Calculated properties

Crystal; Space group; expt.; Method; Bulk resistivity at room temperature [uOhm cm]
Ba1 Ca3 Hg4; P4/mmm; -; r2SCAN meta-GGA; 21.9
ScSn; I41/amd; -; r2SCAN meta-GGA; 20.9
ScNi2In; Fm-3m; -; DFT (PBEsol); 14.1
Li12 Sb3 Sn1; Pm-3m; -; r2SCAN meta-GGA; 46.6
Bi1 Y1; P6₃/mmc; Bi1 Y1 (Fm-3m): resistivity 20 μΩ cm (single crystal, 300 K, four-probe); DFT (PBEsol); 26.3
ZrBeSi; P-6m2; -; r2SCAN meta-GGA; 14.0
HfSi; Cmcm; -; DFT (PBEsol); 11.4
Ag1 B2 Li1; R3m; -; DFT (PBEsol); 18.1
anti-CdI2-type Ta₂C; -; resistivity 49 μΩ cm (293 K); DFT (PBEsol); 14.8
Hg1 Sn1 Yb1; P6₃mc; -; r2SCAN meta-GGA; 41.3
Ge1 Li2 Pd1; F-43m; -; r2SCAN meta-GGA; 10.5
Cd1 In1 Li1 Pd1; F-43m; -; r2SCAN meta-GGA; 6.0
Mg2CdIn; P4/mmm; -; r2SCAN meta-GGA; 5.6
Ag3 Bi1 Mg4; P4/mmm; -; DFT (PBEsol); 11.7
Al1 Si1 Y1; Cmcm; -; DFT (PBEsol); 16.8
Al1 Hf1 Os2; Fm-3m; -; r2SCAN meta-GGA; 18.7
H2 Ir1 Sc2; I4/mmm; -; DFT (PBEsol); 9.8
Ge2 Sb1 Te1 Zr2; P4mm; -; DFT (PBEsol); 28.9
LuInGa2; P4/mmm; -; DFT (PBEsol); 11.8
YPt2; Fd-3m; -; DFT (PBEsol); 53.7
Cd2 Ge2 La1 Sr1; P-3m1; -; DFT (PBEsol); 104.6
Hf1 Ru2 Ti1; Fm-3m; -; r2SCAN meta-GGA; 7.9
As1 H1 La1 Ni1; P4/nmm; -; r2SCAN meta-GGA; 116.7
Sr₃Ge₂C₆H₃; R3m; -; r2SCAN meta-GGA; 16.1